Calculated properties

At the GW (G0W0@HSE06) level, CaSrZr2O6 (I-42m) (at 4 GPa) shows a theoretical band gap of 6.07 eV.
At the PET-OMAD-S (machine-learned potential) level, Rb2O8IBr (I-4m2) shows a volume of 19.5 Å³ per atom.
At the LDA level, KInCl3 (R-3) shows an energy of formation of -1.70 eV per atom.
According to r2SCAN, ordered In0.2Al0.8P0.8Sb0.2 (R3m) ((0001) in-plane biaxial strain of +3%) has a volume of 24.2 Å³ per atom.
At the r²SCAN+SOC level, IrCu5 (R32) shows a density of states within about 0.2 eV of the Fermi level of 0.480 states/eV per atom.
At the PBEsol level, MnW5 (Cmmm) (antiferromagnetic order between adjacent (010) planes) shows a volume of 15.0 Å³ per atom.
At the r²SCAN+SOC level, MnZn (P4/mmm) (on the lattice of MnAl) shows a theoretical band gap of 0.00 eV.
According to PBEsol, ordered LuAs0.5Sb0.5 (R-3m) (fixed Y2AsSb cell) has a density of states within about 0.2 eV of the Fermi level of 0.153 states/eV per atom and a mean Fermi velocity of 7.058 10⁵ m/s.
According to HSE06, Ti2RuGe2 (P4/mbm) has a density of states within about 0.2 eV of the Fermi level of 0.321 states/eV per atom.
According to r2SCAN, Cs2Rh2NiS4 (Cmme) ((001) in-plane biaxial strain of -2.4%) has an energy relative to the unstrained cell of 6.497 meV/atom and a mean in-plane stress, positive in tension of -1.692 GPa.
At the PET-OMat-S (machine-learned potential) level, Rb3BiAs6Se12 (P-3) shows a lowest optical phonon at the zone centre (negative if imaginary) of 30.24 cm⁻¹.
According to r²SCAN+SOC, Zr2CuAsP (P3m1) (at 7.5 GPa) has a volume of 16.4 Å³ per atom.
At the PET-OMat-S (machine-learned potential) level, Sc3WN4 (P2/c) shows a lowest optical phonon at the zone centre (negative if imaginary) of -93.80 cm⁻¹.
According to r²SCAN+rVV10, Ga6AlPSb6 (Imm2) ((001)-plane biaxial strain: -3%, cell clamped out of plane) has a hole mass (harmonic mean over directions) of 0.179 m_e, an energy relative to the unstrained cell of 22.59 meV/atom and a mean in-plane stress, positive in tension of -4.758 GPa.
According to PBEsol, RaSrSTe (R3m) (fixed BaSrSTe cell) has a mean electron mass of 0.38 electron masses.
According to BEEF-vdW, InGeTe3 (P21/m) has a density of states within about 0.2 eV of the Fermi level of 0.353 states/eV per atom.
According to LDA, AlO (Imm2) ((010) in-plane biaxial strain of -2%) has a theoretical smallest direct gap of 2.272 eV.
At the r2SCAN level, HfAuGa (P-62m) shows a volume of 18.1 Å³ per atom.
At the r2SCAN level, InGaS3 (P61) (-1.5% uniaxial strain along [0001]) shows a mean electron mass of 0.26 electron masses.
According to HSE06, Ba3Mg4Zn2Sb6 (P31m) (-1.6% strain applied along the [11-20] axis) has a theoretical smallest direct gap of 1.229 eV, a hole mass (harmonic mean over directions) of 0.213 m_e, an energy relative to the unstrained cell of 1.671 meV/atom and a uniaxial stress, positive in tension of -1.041 GPa.
According to r²SCAN+rVV10, TiVSnS6 (R3) has a lattice constant a of 6.087 Å, a lattice constant c of 17.05 Å, a density of 3.732 g/cm³ and a mean distance to the nearest neighbour of 2.346 Å.
At the GFN1-xTB (tight binding) level, Ag8Zr (I4/mmm) shows a bulk modulus of 101 GPa.
At the r²SCAN+rVV10 level, Ga2Se3 (Pnma) shows a volume of 25.8 Å³ per atom. When Ga2Se3 (Cc) is measured, the volume is 24.56 Å³/atom (diffraction).
According to PBEsol, Mg2Pb5S5Se2 (Cm) (-3% uniaxial deformation along [010], cell otherwise fixed) has an energy relative to the unstrained cell of 7.149 meV/atom and a uniaxial stress, positive in tension of -3.131 GPa.
According to MVS, Cs2InCrCl6 (Fm-3m) (remark: not the ground state) has a mean electron mass of 1.21 electron masses.
At the r2SCAN level, ScPt2Hg (P4/mmm) shows a reflectance at 589 nm of 50.58 %, a refractive index at 589 nm of 3.869, an extinction coefficient at 589 nm of 2.758 and an extinction coefficient at 193 nm of 1.961.
At the r2SCAN level, Hf3NbC2Si2 (P3m1) (+4.5% strain applied along the [1-100] axis) shows a mean transverse strain of -1.284 %.
At the MACE-MPA-0 (machine-learned potential) level, BaAg2Al (Cmcm) shows a volume of 26.9 Å³ per atom.
According to PBEsol, Cs2NiIClBr2 (Pm) (remark: without LO-TO splitting) has a top optical phonon of 338 cm⁻¹.
At the DD-RSH-CAM level, SnBr2 (P-3m1) (on the lattice of GeBr2) shows a theoretical band gap of 2.61 eV. When unstrained SnBr2 (Pnma) is measured, the band gap is 3.4 eV (powder, 300 K, diffuse reflectance).
According to HSE12, SmAsO4 (I41/a) ((001) in-plane biaxial strain of -0.8%) has a net moment of 0.83 μB per atom.
At the r²SCAN+rVV10 level, Ga3Al4As6Sb (Imm2) (remark: doubtful: it includes the strain energy of another functional's geometry) shows an energy of formation of -0.47 eV per atom.